Simulation summary

formula & symmetry & system & method & remark & result & experiment \\
\hline
TiMnSi$_{2}$ & Pmn2$_{1}$, orthorhombic & - & DFT-r2SCAN & - & magnetization M 0.47 μB/atom & - \\
anatase-type ZrO2 & I41/amd & +3% uniaxial strain along [001] & WC & - & calculated band-gap energy 4.06 eV & unstrained ZrO2 (P21/c): band gap = 5.5 eV \\
ScTaO4 & Cmc21 & at 6 GPa & DFT-PBEsol & - & calculated E$_{g}$ (direct) 3.798 eV & - \\
B4 magnesium oxide & - & ε$_{biax}$ = +2% in the (11-20) plane & rigid-ion Morse (force field) & - & volume 12.3 Å³/atom & unstrained MgO (Fm-3m): volume = 9.34 Å³/atom (diffraction) \\
LaCu2Ge2 & I4/mmm & - & DFT-r2SCAN & - & heat of formation -0.61 eV per atom & - \\
ordered GaSe$_{0.5}$S$_{0.5}$ & - & isolated sheet, biaxial in-plane strain ε = -2% & DFT-PBE & - & calculated band-gap energy 2.26 eV & - \\
Hf3Nb2WN6 & Cmmm & - & PET-OMat-S (machine-learned potential) & - & lowest ω$_{opt}$(Γ) (< 0 if imaginary) -196.6 cm⁻¹ & - \\
SnGe3 & P-4m2 & +2% biaxial strain in the (100) plane & GFN1-xTB (tight binding) & - & lowest ω$_{opt}$(Γ) (< 0 if imaginary) 54.33 cm⁻¹ & - \\
K$_{2}$TaCl$_{6}$ (potassium hexachlorotantalate(IV)) & Fm-3m, cubic & at p = 2 GPa & DFT-PBEsol & - & a-axis length 9.492 Å; density ρ 3.665 g cm⁻³; mean distance to the closest neighbouring atom 2.594 Å; minimum first-shell coordination distance d$_{min}$ of Ta 2.376 Å; largest Ta–ligand distance in the first coordination shell 2.376 Å; volumetric change -8.620 % & K2TaCl6 (cubic K2PtCl6-type, Fm-3m) at ambient pressure: a = 9.979 Å (300 K, powder XRD); K2TaCl6 (phase not stated) at ambient pressure: density = 3.017 g/cm³ \\
GeWO$_{5}$ & I4mm, tetragonal & at p = 2 GPa & HSE06@PBE & - & calculated E$_{g}$ (direct) 4.123 eV & - \\
Hf$_{3}$Si$_{3}$N$_{8}$ & R3, rhombohedral & - & HSE06@PBE & - & calculated band-gap energy 4.09 eV & - \\
CoPtNi$_{6}$Si$_{8}$ & Pm, monoclinic & at p = 10 GPa & PET-OMat-S (machine-learned potential) & - & volume 11.9 Å³/atom & - \\
La2YTaO7 & Cmmm & at 2.5 GPa & DFT-PBEsol & - & largest Y–ligand distance in the first coordination shell 2.577 Å; volumetric change -1.745 % & - \\
ordered Cd$_{0.2}$Hg$_{0.8}$S & P3m1, trigonal & - & Stillinger-Weber (force field) & - & lowest ω$_{opt}$(Γ) (< 0 if imaginary) 17.89 cm⁻¹ & - \\
MnFeCu$_{3}$Ni$_{3}$ & P-4m2, tetragonal & - & DFT-PBEsol & - & calculated band-gap energy 0.00 eV & - \\
InBN2 & R3m & - & WC & - & volume 10.4 Å³/atom & - \\
CoHfO$_{3}$ & R3c, rhombohedral & in the MnHfO$_{3}$ lattice & DFT-PBE & doubtful: the run may have ended in a false, metastable or unconverged electronic or spin state & mean density of states in a window of roughly ±0.2 eV centred on E$_{F}$ 1.133 states/eV per atom; largest local spin magnetic moment μ$_{spin}$ 2.402 μB & - \\
Hf$_{2}$ZrGeO$_{8}$ & P2, monoclinic & - & DFT-r2SCAN & - & conduction-band effective mass 1.20 m₀ & - \\
LuYHg$_{6}$ & R-3m, rhombohedral & - & WC & - & mean density of states in a window of roughly ±0.2 eV centred on E$_{F}$ 0.383 states/eV per atom & - \\
CoNiGeSi & P2$_{1}$, monoclinic & ε$_{biax}$ = -3% in the (010) plane & DFT-PBE & - & mean density of states in a window of roughly ±0.2 eV centred on E$_{F}$ 0.458 states/eV per atom & - \\
PbCdS2O6 & Pm & +1.5% biaxial strain in the (001) plane, other dimensions held & revPBE & - & directionally averaged hole effective mass (harmonic mean) 1.562 m₀ & - \\
TaOBrI & - & isolated sheet & DFT-PBE & - & ionization energy 5.05 eV & - \\
Cd$_{2}$Be$_{3}$S$_{4}$Te & R3m, rhombohedral & - & PET-OMat-S (machine-learned potential) & - & bulk modulus K 59 GPa & - \\
NiCo2SiGe & P-6m2 & +1.5% biaxial strain in the (0001) plane & DFT-PBE & - & out-of-plane strain ε$_{⊥}$ for the (0001) orientation -0.877 % & - \\